InHF2 (P4/mmm) by PBE => mean electronic dielectric constant ε∞ 2.862
cadmium sulfide (P63/mmc), under 3 GPa pressure by PBE (remark: doubtful) => mean electronic dielectric constant ε∞ 9.474, long-wavelength index of refraction (isotropic average) 3.078 [experimental value: CdS (P63mc) at ambient pressure: electronic permittivity 5.27 (298 K); CdS (wurtzite, P63mc) at ambient pressure: refractive index 2.506 (at 589 nm, 293 K)]
Zr4Co4Sb3As (P-43m) by PBE (remark: doubtful) => mean electronic dielectric constant ε∞ 18.73, long-wavelength index of refraction (isotropic average) 4.328
InAl5Sb6 (P31m), (0001) biaxial strain, ε∥ = +2%, ε⊥ = 0 by LDA (remark: doubtful) => mean electronic dielectric constant ε∞ 12.77, long-wavelength index of refraction (isotropic average) 3.574
AlSc2GaN4 (P2/m) by PBE (remark: doubtful) => mean electronic dielectric constant ε∞ 8.491, long-wavelength index of refraction (isotropic average) 2.914
ZnIn2Se4 (I-4) by PBEsol (remark: doubtful) => mean electronic dielectric constant ε∞ 8.287, long-wavelength index of refraction (isotropic average) 2.879 [experimental value: ZnIn2Se4 (I-4): electronic permittivity 6.84 (film, nanostructure, transmittance and reflectance)]
B2 potassium bromide, under 4 GPa pressure by LDA => mean electronic dielectric constant ε∞ 3.339, long-wavelength index of refraction (isotropic average) 1.827, optical birefringence (extraordinary minus ordinary) 0.000 [experimental value: KBr (cubic, Fm-3m) at ambient pressure: refractive index 1.559 (at 589 nm, 298 K); KBr (phase not stated) at ambient pressure: electronic permittivity 2.39 (at 5 K or lower)]
hexagonal zinc telluride (P63mc) by PBEsol (remark: doubtful) => mean electronic dielectric constant ε∞ 8.817 [experimental value: ZnTe (F-43m): electronic permittivity 7.28 (300 K)]